First-principles data

| formula | space group | system | method | remark | result | experiment |
|---|---|---|---|---|---|---|
| La2Ni4SiGe3 | Amm2 | - | LAK | doubtful: it includes the strain energy of another functional's geometry | formation energy -0.62 eV per atom | - |
| Sn2ZrTiS8 | P2/m | - | rev-vdW-DF2 | doubtful: it includes the strain energy of another functional's geometry | formation energy -0.97 eV per atom | - |
| CGe2Si3(100) slab | I-4m2 | d_slab = 5.4 Å | DFT (LDA) | - | work function Φ 5.02 eV | - |
| AsBi3Ca2Mg4 | P3m1 | magnesium-site indium (site 3 of 4), 25% In-doped | DFT-r2SCAN | - | a-axis length 4.760 Å; c 14.89 Å; average of the 10 shortest interatomic distances from the doping site 3.255 Å; change in average atomic volume 3.228 % | - |
| iron cobalt nitride FeCoN | Pmn2_1 | (100) surface, d_slab = 4.2 Å | DFT-PBE | - | average nearest-neighbour interatomic distance 1.848 Å; slab thickness d between the centres of the outermost atoms 2.910 Å; shortest interatomic distance d_min 1.807 Å | - |
| C4Si3Ta | Cm | - | MS2 | - | near-Fermi-level density of states (DOS, window half-width ≈ 0.4 eV) 0.284 states/eV per atom | - |
| Cu2ZnPbS4 | I-4 | neutral Zn vacancy, 32-atom cell, from the pure elements | PBE+D3 | doubtful: it includes the strain energy of another functional's geometry | formation energy 2.50 eV | - |
| Al2As2GaSb | P3m1 | neutral gallium-on-aluminum antisite defect (next to 1 As and 3 Sb), 24-site supercell, all Δμ = 0 relative to the elemental phases | SevenNet-l3i5 (machine-learned potential) | - | formation energy 0.11 eV | - |
| α-N4Si3 | - | nitrogen-site oxygen (site 2 of 4), 1 in every 16 substituted | PBE+D3 | doubtful: it includes the strain energy of another functional's geometry | ΔE_sub 1.32 eV | - |
| indium phosphide InP | - | (110) surface, d_slab = 4.2 Å | PBEsol+D3(BJ) | - | ionization potential 5.48 eV | ionisation energy = 5.85 eV ((110) face, photoemission) |
| Mg3Cd intermetallic | Pm-3m | (111) surface, d_slab = 12.7 Å | DFT-PBE | - | near-Fermi-level density of states (DOS, window half-width ≈ 0.2 eV) 0.466 states/eV per atom | - |
| LaNiGa2 intermetallic | Cmmm | - | DFT-PBE | - | near-Fermi-level density of states (DOS, window half-width ≈ 0.2 eV) 0.728 states/eV per atom | - |